DFT results

crystal & space group & case & theory & remark & result & observed \\
\hline
GeSiC$_{2}$ & P$\bar{6}$m2 & +0.5% [11$\bar{2}$0] uniaxial strain & rev-vdW-DF2 & - & minimum optical phonon frequency ω$_{min}$ at the Γ point (imaginary modes negative) 43.02 cm⁻¹ & - \\
SiSe2 & C2221 & - & SevenNet-l3i5+D3(BJ) (machine-learned potential) & - & volume 28.0 A^3/atom & SiSe2 (Ibam): volume 28.28 Å³/atom (diffraction) \\
Ag$_{2}$SI$_{4}$ & I4/m & - & PBEsol & - & calculated energy band gap 1.32 eV & - \\
BaLaAgS$_{3}$ & Cmcm & - & r²SCAN & - & formation enthalpy -1.96 eV/atom & - \\
AuGaSTe & I2$_{1}$2$_{1}$2$_{1}$ & - & r2SCAN+D3(BJ)-ATM & - & formation enthalpy -0.32 eV/atom & - \\
Cu$_{3}$AsSe$_{3}$S & R3m & - & r²SCAN & - & volume 20.6 A^3/atom & - \\
Cs2Rb6Te3Se & Fmm2 & - & SevenNet-0 (machine-learned potential) & - & aggregate shear-wave velocity V$_{S}$ 1.174 km s⁻¹; elastic Debye temperature θ$_{D}$ 104.3 K & - \\
AuPS$_{2}$ & Pm & - & rev-vdW-DF2 & - & calculated energy band gap 0.49 eV & - \\
TeAsCl & P63mc & - & rVV10 & - & bulk modulus B$_{0}$ 34 GPa & - \\
Mg$_{2}$Zn$_{2}$STe$_{3}$ & Cm & - & MACE-MPA-0 (machine-learned potential) & without LO-TO splitting & highest phonon wavenumber at q = 0 (without LO–TO splitting) 305 cm⁻¹ & - \\
Au8Mn3Cu & C2/m & - & r²SCAN & - & net spin moment 1.06 μB/atom & - \\
Nb & Fddd & - & PBEsol & - & volume 17.8 A^3/atom & Nb (Im-3m): volume 17.98 Å³/atom (diffraction) \\
Sr$_{4}$As$_{2}$BrI & R$\bar{3}$m & - & HSE06 & - & calculated energy band gap 2.16 eV & - \\
BaSrLuBiO$_{6}$ & F$\bar{4}$3m & - & HSE06 & doubtful & orientationally averaged effective hole mass (harmonic average) 1.338 mₑ & - \\
Mg$_{3}$S$_{2}$Se & Immm & - & r²SCAN & - & unit cell dimension a 3.733 Å; b 5.291 Å; lattice constant c 11.21 Å; mass density 3.239 g/cm^3; average nearest-neighbour interatomic distance 2.601 Å & - \\
La$_{3}$TeS$_{2}$ & P$\bar{3}$m1 & - & PET-OMat-S (machine-learned potential) & - & formation enthalpy -1.96 eV/atom & - \\
TlInSeI$_{6}$ & I$\bar{4}$ & - & r²SCAN & doubtful & orientationally averaged effective hole mass (harmonic average) 1.184 mₑ & - \\
AlSeH & P1 & on the lattice of GaSeH & GW (G0W0 from HSE06) & - & calculated energy band gap 3.22 eV & - \\
BaSrH$_{3}$Cl & C2/m & - & PBEsol & doubtful & electron band mass 0.55 mₑ & - \\
uzonite (tetraarsenic pentasulfide) & - & at 1 GPa & rVV10 & without LO-TO splitting & highest phonon wavenumber at q = 0 (without LO–TO splitting) 352 cm⁻¹ & - \\
MgGa$_{2}$SiSb$_{4}$ & I$\bar{4}$2m & - & r²SCAN & - & minimum optical phonon frequency ω$_{min}$ at the Γ point (imaginary modes negative) 56.41 cm⁻¹ & - \\
MnFe$_{3}$ & Pm$\bar{3}$m & - & PBEsol+DMFT & - & max. long-lived d moment (PM state) 3.017 μB; maximum instantaneous local moment of a d shell 3.365 μB & - \\
CsRbK$_{2}$Cd$_{4}$As$_{4}$ & C2/m & +2.4% [001] uniaxial strain & MACE-MPA-0 (machine-learned potential) & without LO-TO splitting & highest phonon wavenumber at q = 0 (without LO–TO splitting) 184 cm⁻¹ & - \\
Ti$_{3}$Mo$_{2}$ & R$\bar{3}$m & +1% isotropic strain within the (0001) plane & optB88-vdW & - & near-Fermi-level density of states (DOS, window half-width ≈ 0.2 eV) 1.324 states/eV per atom; total energy per atom referenced to zero strain 2.556 meV/atom; average in-plane normal stress (+ tensile, − compressive) 2.668 GPa & - \\
Sr$_{5}$ZnO$_{6}$ & C2/m & - & rigid-ion Morse (force field) & - & modulus of rigidity (Hill average) 41.21 GPa; Young's modulus E in the Hill approximation 104.5 GPa; Hill-averaged Poisson ratio 0.269; polycrystalline P-wave velocity 4.976 km s⁻¹; aggregate shear-wave velocity V$_{S}$ 2.799 km s⁻¹; elastic Debye temperature θ$_{D}$ 369.7 K & - \\
NbMoSSe3 & P3m1 & - & SOGGA & - & calculated energy band gap 0.00 eV & - \\
Li4AgAu3Te4 & C2/m & - & PBEsol & - & orientationally averaged effective hole mass (harmonic average) 0.442 mₑ; modulus of rigidity (Hill average) 8.02 GPa; Young's modulus E in the Hill approximation 21.69 GPa; Hill-averaged Poisson ratio 0.352; polycrystalline P-wave velocity 2.258 km s⁻¹ & - \\
Mg$_{2}$ZnCd$_{2}$S$_{5}$ & Imm2 & - & PET-OMAD-S+D3(BJ) (machine-learned potential) & - & aggregate shear-wave velocity V$_{S}$ 2.197 km s⁻¹; elastic Debye temperature θ$_{D}$ 263.3 K & - \\
HfTiMoCu & F-43m & - & PET-OMat-S (machine-learned potential) & - & formation enthalpy -0.09 eV/atom & - \\
Mn$_{8}$SeTe$_{7}$ & P3m1 & with the lattice vectors of Zn$_{8}$SeTe$_{7}$ & PBEsol & without LO-TO splitting & highest phonon wavenumber at q = 0 (without LO–TO splitting) 237 cm⁻¹ & - \\
BaSnN$_{2}$ & I$\bar{4}$2d & - & PBEsol & - & volume 18.1 A^3/atom & - \\
LiScTe2 & P-3m1 & - & r²SCAN & - & mass density 4.902 g/cm^3; average nearest-neighbour interatomic distance 2.952 Å; unit cell dimension a 4.150 Å; lattice constant c 6.974 Å; ⟨d⟩ from the Te site to its 6 NNs 2.964 Å & - \\